Al₂Ga₄N₄SbP (Cm, No. 8), (100) plane strained biaxially by -1.5% by r2SCAN+SOC -> electronic DOS in a window of about ±0.4 eV centered on the Fermi energy 0.064 states/eV per atom, strain energy 6.550 meV per atom, mean in-plane stress σ_∥ (positive = tensile) -4.948 GPa
CoAl₃Ca₄O₁₀ (C2, No. 5) by PBEsol -> electronic DOS in a window of about ±0.4 eV centered on the Fermi energy 0.222 states/eV per atom, spin polarisation of the electronic states near the Fermi level -88.87 %, maximum spin magnetic moment on a single atom 1.559 Bohr magnetons, ΔH_mix relative to Ca₂Al₂O₅ (Ima2) and Ca₂Co₂O₅ (Ima2) 20.76 meV per atom
ordered TaPTe₀.₇₅Se₀.₂₅ (C2, No. 5) by HSE06 -> electronic DOS in a window of about ±0.4 eV centered on the Fermi energy 0.308 states/eV per atom, ΔH_mix relative to TaPSe (Immm) and TaPTe (Immm) 19.01 meV per atom
AlB2-type MnB₂ (P6/mmm, No. 191) by OFR2 -> electronic DOS in a window of about ±0.4 eV centered on the Fermi energy 0.207 states/eV per atom, maximum spin magnetic moment on a single atom 2.512 Bohr magnetons [measured: ordered moment = 2.6 μB (powder, for Mn, neutron diffraction)]
TiW₂Ta (Imm2, No. 44) by SOGGA -> electronic DOS in a window of about ±0.4 eV centered on the Fermi energy 0.896 states/eV per atom
B₇N₆As (R3m, No. 160) by r2SCAN -> electronic DOS in a window of about ±0.4 eV centered on the Fermi energy 0.055 states/eV per atom
Mo₉W₂Nb (Immm, No. 71), (010) plane strained biaxially by +1.5% by WC -> electronic DOS in a window of about ±0.4 eV centered on the Fermi energy 0.598 states/eV per atom
La2PBr2 (C2/m) by r2SCAN+SOC -> electronic DOS in a window of about ±0.4 eV centered on the Fermi energy 0.317 states/eV per atom
Ni₈Co₂FeMn (Fmm2, No. 42) by BEEF-vdW -> electronic DOS in a window of about ±0.4 eV centered on the Fermi energy 1.204 states/eV per atom, spin polarisation of the electronic states near the Fermi level -55.07 %, maximum spin magnetic moment on a single atom 3.189 Bohr magnetons, ΔH_mix relative to FeCoNi₄ (Pmm2) and MnCoNi₄ (Pmm2) -1.128 meV per atom
InAl₂Co₅ (I4/mmm, No. 139) by PBEsol -> electronic DOS in a window of about ±0.4 eV centered on the Fermi energy 0.976 states/eV per atom, spin polarisation of the electronic states near the Fermi level -40.36 %, arithmetic mean of the Voigt and Reuss shear moduli 66.85 GPa, Young's modulus E in the Hill approximation 178.3 GPa, frequency of the highest optical mode at Γ in the computed cell 358.6 1/cm, maximum spin magnetic moment on a single atom 1.813 Bohr magnetons
Ga₂NiCo (P4/mmm, No. 123) by PBEsol+SOC -> electronic DOS in a window of about ±0.4 eV centered on the Fermi energy 0.570 states/eV per atom, maximum spin magnetic moment on a single atom 0.613 Bohr magnetons, largest magnitude of the atomic orbital moment μ_L 0.031 Bohr magnetons
Al₃InBa (F222, No. 22) by PBEsol (remark: doubtful) -> electronic DOS in a window of about ±0.4 eV centered on the Fermi energy 0.287 states/eV per atom
Pd₂CoFeP₂ (P4̄m2, No. 115) by PBEsol -> electronic DOS in a window of about ±0.4 eV centered on the Fermi energy 0.600 states/eV per atom
ordered Ta₀.₅Nb₀.₅PtPd₄ (C2/m, No. 12), ε_[100] = +3%, uniaxial by HSE06 -> electronic DOS in a window of about ±0.4 eV centered on the Fermi energy 0.413 states/eV per atom, strain energy 7.415 meV per atom, tension-positive uniaxial stress 4.993 GPa
Al₃AgFeMn (I4/mmm, No. 139) by PBEsol -> electronic DOS in a window of about ±0.4 eV centered on the Fermi energy 0.715 states/eV per atom, spin polarisation of the electronic states near the Fermi level -57.13 %, arithmetic mean of the Voigt and Reuss shear moduli 53.58 GPa, Young's modulus E in the Hill approximation 142.6 GPa, frequency of the highest optical mode at Γ in the computed cell 383.9 1/cm, maximum spin magnetic moment on a single atom 1.875 Bohr magnetons
GaIn₂Y₆P₃ (C2/m, No. 12), (010) plane strained biaxially by +1% by BLYP -> electronic DOS in a window of about ±0.4 eV centered on the Fermi energy 0.529 states/eV per atom, strain energy 1.943 meV per atom, mean in-plane stress σ_∥ (positive = tensile) 1.059 GPa
ZnCs₂F₅ (P4/mmm, No. 123) by PBEsol -> electronic DOS in a window of about ±0.4 eV centered on the Fermi energy 0.583 states/eV per atom, arithmetic mean of the Voigt and Reuss shear moduli 11.63 GPa, Young's modulus E in the Hill approximation 29.80 GPa, stiffness matrix element C11 36.17 GPa, stiffness matrix element C12 6.66 GPa, stiffness matrix element C13 18.90 GPa
ordered GeS₀.₅Se₀.₅Te (P3m1, No. 156) by r2SCAN -> electronic DOS in a window of about ±0.4 eV centered on the Fermi energy 0.463 states/eV per atom
TaSbO (P2₁/c, No. 14) by r2SCAN -> electronic DOS in a window of about ±0.4 eV centered on the Fermi energy 0.374 states/eV per atom
Al₅Ru (I4/mcm, No. 140) by TM -> electronic DOS in a window of about ±0.4 eV centered on the Fermi energy 0.451 states/eV per atom
Zn₅Sr (P6/mmm, No. 191) by AM05 -> electronic DOS in a window of about ±0.4 eV centered on the Fermi energy 0.360 states/eV per atom
V₂Nb₄CN₅ (P3m1, No. 156) by rev-vdW-DF2 -> electronic DOS in a window of about ±0.4 eV centered on the Fermi energy 0.360 states/eV per atom
Ta₅Si (P2/m, No. 10) by rev-vdW-DF2 -> electronic DOS in a window of about ±0.4 eV centered on the Fermi energy 0.806 states/eV per atom
AlGa₃NSbAs₂ (Pm, No. 6) by SOGGA11 -> electronic DOS in a window of about ±0.4 eV centered on the Fermi energy 0.172 states/eV per atom, ΔH_mix relative to Ga₃AlNAs₃ (Pm) and Ga₃AlNSb₃ (Pm) 26.35 meV per atom